compound	space group	case	theory	remark	result	expt.
BaCaSn$_{2}$O$_{6}$	P4/mmm, no. 123	-	SevenNet-l3i5 (machine-learned potential)	-	E$_{form}$ -2.12 eV per atom	-
ordered In$_{0.75}$Ga$_{0.25}$Te	I422, no. 97	biaxial ε$_{∥}$ = +2%, (001) plane	MACE-MPA-0 (machine-learned potential)	-	strain energy per atom 3.170 meV per atom; mean in-plane normal stress in the tension-positive convention 0.764 GPa	-
Ge3Hf3N8	P-6	-1% biaxial strain in the (0001) plane	rev-vdW-DF2	-	calculated VBM–CBM gap 1.54 eV	-
Se	C2/m, no. 12	-	PBE+D3(BJ)	-	volume 22.0 A^3/atom	Se (P21/c): volume 29.81 Å³/atom (299 K, diffraction)
ZnSO4	Pnma	-	HSE03	-	calculated E$_{g}$ (direct) 5.632 eV	-
Ge$_{2}$VSbTe$_{5}$	P3m1, no. 156	[11-20] axis strained uniaxially by +1%	rev-vdW-DF2	-	volume 27.9 A^3/atom	-
YScAlN$_{3}$	P3m1, no. 156	-	PET-OMat-S (machine-learned potential)	-	single-crystal elastic constant C44 109.4 GPa; ν$_{H}$ 0.261; polycrystalline longitudinal elastic wave velocity v$_{l}$ 8.190 km/s; isotropic aggregate V$_{S}$ 4.660 km/s; Debye temperature from elastic constants 682.5 K	-
HfTiSi$_{2}$O$_{8}$	I-4m2, no. 119	biaxial ε$_{∥}$ = +2.4%, (001) plane	GGA-PBE	-	lattice parameter a 6.656 Å; lattice parameter c 5.877 Å; calculated density 5.236 g/cm3; nearest-neighbor distance averaged over all atoms 1.725 Å; minimum first-shell distance around Hf 2.152 Å; maximum first-shell Hf–neighbour separation r$_{max}$ 2.239 Å	-
Ce$_{4}$AuPdCu$_{2}$	Pmmm, no. 47	at 1 GPa	MACE-MPA-0 (machine-learned potential)	-	volume 21.1 A^3/atom	-
BaSrTi$_{2}$O$_{6}$	P4mm, no. 99	-	GGA-PBEsol	-	average electron effective mass 0.61 m₀	-
Ba$_{6}$GeN$_{2}$Te	P-6m2, no. 187	biaxial ε$_{∥}$ = -0.5%, (0001) plane	GGA-PBE	-	volume 33.6 A^3/atom	-
wurtzite CdTe	P63mc	-	rev-vdW-DF2	-	volume 35.4 A^3/atom	CdTe (F-43m): volume 34.01 Å³/atom (diffraction)
In$_{5}$GaSe$_{6}$	-	nanosheet	HSE06@PBE	doubtful	IP 6.27 eV	-
HfGe2TiO8	Pmm2	+2% uniaxial strain along [010]	PBE+D3(BJ)	-	volume 11.3 A^3/atom	-
Si$_{3}$CGe$_{2}$	P3m1, no. 156	biaxial ε$_{∥}$ = -1.5%, (10-10) plane	GGA-PBEsol	doubtful	strain energy per atom 5.054 meV per atom	-
α-Ga4GeO8	C2/m	at 6 GPa	GGA-PBE	-	calculated E$_{g}$ (direct) 2.361 eV	-
Ga$_{2}$InP$_{2}$Sb	P3m1, no. 156	-	RPBE	-	E$_{form}$ -0.25 eV per atom	-
ScGaO$_{3}$	R32, no. 155	-	GGA-PBE	-	lowest optical phonon frequency at Γ (imaginary shown as negative) 158.8 1/cm; average ε$_{∞}$ 4.662; n$_{avg}$ (long-wavelength limit, mean over directions) 2.159; birefringence Δn (n$_{e}$ − n$_{o}$) -0.075	-
PtSe$_{2}$	-	nanosheet, +0.75% equibiaxial in-plane strain	GGA-PBE	doubtful: it includes the strain energy of another functional's geometry	strain energy per atom -3.652 meV per atom	-
ordered Cd$_{0.5}$Hg$_{0.5}$S	P-4m2, no. 115	-	Stillinger-Weber (force field)	-	volume 25.0 A^3/atom	-
Cd4S3Se	C2/m	-	GGA-PBE	-	electronic density of states near the Fermi level (within about 0.2 eV) 0.060 states/eV per atom	-
Ge$_{2}$Si	I-4m2, no. 119	-	HSE06@PBE	-	calculated VBM–CBM gap 1.02 eV	-
R8 Ge	R-3, no. 148	biaxial ε$_{∥}$ = +2%, (0001) plane	GGA-PBE	-	lattice parameter a 10.22 Å; lattice parameter c 5.900 Å; calculated density 5.422 g/cm3; nearest-neighbor distance averaged over all atoms 2.529 Å; minimum first-shell distance around Ge 2.516 Å; maximum first-shell Ge–neighbour separation r$_{max}$ 2.576 Å	unstrained Ge (amorphous): density 5.1 g/cm³ (298 K, hydrogenated a-Ge:H, approximate)
LuScInN$_{3}$	Imm2, no. 44	-	GGA-PBEsol	-	calculated E$_{g}$ (direct) 1.460 eV	-
MgSc$_{2}$O$_{4}$	I4/mmm, no. 139	-	r²SCAN	-	average electron effective mass 0.83 m₀	-
Co$_{2}$Al$_{13}$Ge	Amm2, no. 38	-	GGA-PBE	-	electronic density of states near the Fermi level (within about 0.4 eV) 0.490 states/eV per atom	-
GeSb$_{2}$Te$_{4}$	-	nanosheet	GGA-PBEsol	-	CBM depth below vacuum 4.14 eV	-
Na2SO	P31m	-1% biaxial strain in the (0001) plane	PBE0@PBE	-	calculated VBM–CBM gap 3.11 eV	-
FeAu$_{7}$	I4/mmm, no. 139	[110] axis strained uniaxially by +1%	GGA-PBEsol	-	average transverse strain -0.445 %	-
Cu$_{3}$Zn$_{2}$O$_{5}$	R-3m, no. 166	-	GGA-PBEsol	-	calculated VBM–CBM gap 0.00 eV	-
CuInPI	I212121	-	DFT-LDA	-	lowest optical phonon frequency at Γ (imaginary shown as negative) 46.73 1/cm	-
2H-CuAlO$_{2}$	P6$_{3}$/mmc, no. 194	-	DFT-LDA	-	calculated VBM–CBM gap 2.17 eV	-